Calculated properties

formula	space group	system	measured	method	remark	result
AlTi₄N₃ MAX phase(10-12)	-	-	-	r2SCAN	-	work function 3.34 eV
RbScO₂	I-42d, #122	-	-	r2SCAN	-	energy of formation -2.91 eV per atom
Si₂As₂H₇	P-1, #2	-	-	r2SCAN	-	calculated band gap 3.20 eV
Cs₂LiSiSe	P-42m, #111	-	-	r2SCAN+rVV10	-	energy of formation -0.86 eV per atom
LaNi₄Cd	F-43m, #216	-	-	r2SCAN	-	energy of formation -0.22 eV per atom
BeCdGe₂P₄	I-4, #82	-	-	HSE06	-	energy of formation -0.21 eV per atom
Cs₂LiSbBr₆	Fm-3m, #225	-	-	HSE06	-	calculated band gap 2.99 eV
MgBe₂(PO₄)₂	P2₁/c, #14	-	-	r2SCAN	-	bulk modulus 102 GPa
Cd₁₄GeTe₁₆	Pmm2, #25	-	-	r2SCAN+rVV10	-	shear modulus 13 GPa; Young's modulus 35 GPa
SO3	R-3c	-	-	evGW0	-	calculated band gap 4.17 eV
Li₂SrAl₂O₂N₂	P4₂/m, #84	-	-	an estimate of Ce³⁺'s light (PBEsol ΔSCF and a learned potential's force constants, scaled to measurement)	-	estimated energy of Ce³⁺'s 5d-4f emission 2.45 eV
Sc₆B₈NF	P2₁/m, #11	-	-	r2SCAN	-	elongation of the equilibrium shape 1.1; flatness of the equilibrium shape 1.36; share of the equilibrium shape on its main form of face 25 %; mean surface energy of the equilibrium shape 2.00 J/m²; formation energy of a 5 nm particle -1.100 eV per atom; sphericity of the equilibrium shape 0.92
YZr2V3N3	Pmm2	-	-	r2SCAN	-	density 6.37 g/cm³; cohesive energy 6.14 eV/atom; states at Fermi level 0.42 per eV per atom
CuBe₂GaTe₄	Pmn2₁, #31	-	-	HSE06 with spin-orbit coupling	-	calculated band gap 1.37 eV
Pb₅Ir₃O₁₄	R-3m, #166	-	-	r2SCAN	-	volume 13.1 Å³ per atom
Hg10Zn6BeTcO18	P1	-	-	r2SCAN	-	shear modulus 12 GPa; Young's modulus 32 GPa
CoNi₃Ge₄	Pm, #6	-	-	r2SCAN	-	volume 13.2 Å³ per atom
NiHf(BO₃)₂	R-3, #148	-	-	r2SCAN	-	bulk modulus 175 GPa
LiCuMgSnS₄	Pc, #7	-	-	HSE06	-	volume 21.5 Å³ per atom
Cs2Ag2TiTe4	P42/mcm	interstitial H	-	the study of a defect in HSE06 (with r2SCAN+rVV10's lattice and size correction)	-	defect's donor level by HSE06, below the conduction-band bottom 0.97 eV; defect's acceptor level by HSE06, above the valence-band top 0.95 eV; defect's deepest level by HSE06, from the nearer band edge 0.61 eV; formation energy of interstitial H⁺ at the valence-band top, from H2 gas, by HSE06 1.19 eV
SnHPO₃	Cc, #9	-	-	r2SCAN	-	net moment 0.00 μB per atom
MgZnSnO₄	I-42d, #122	-	-	r2SCAN	-	bulk modulus 156 GPa
Cu₂BeSiTe₄	I-4, #82	-	-	r2SCAN+rVV10	-	net moment 0.00 μB per atom
Cd₅(SH)S₄Cl	Pmn2₁, #31	-	-	HSE06+D3	-	energy of formation -0.74 eV per atom
Pt₂SbAs₃	P2₁, #4	-	-	r2SCAN+rVV10	-	energy of formation -0.54 eV per atom
CaNi₄Sn₂	I4/mcm, #140	-	-	r2SCAN	-	volume 16.3 Å³ per atom
Nb₃SeS₄	P3m1, #156	-	-	RPBE	on (0001)	potential of zero charge in RPBE 1.30 V; double layer's capacitance in RPBE 11.4 μF/cm²
SrSi7N10	Pc	-	-	HSE06	-	calculated band gap 5.33 eV
Cu₆GeSi₂S₉	P1, #1	-	-	r2SCAN	-	volume 17.7 Å³ per atom
Ba₂Si₅N₈(001)	Pmn2₁, #31	-	-	r2SCAN	may be polar	surface energy 2.02 J/m²
InPO₄	Pnma, #62	-	InPO4 (Cmcm): volume 11.75 Å³/atom (diffraction)	HSE06	-	volume 12.5 Å³ per atom
K2SbOF5	P21/m	-	-	r2SCAN	-	shear modulus 13 GPa; Young's modulus 34 GPa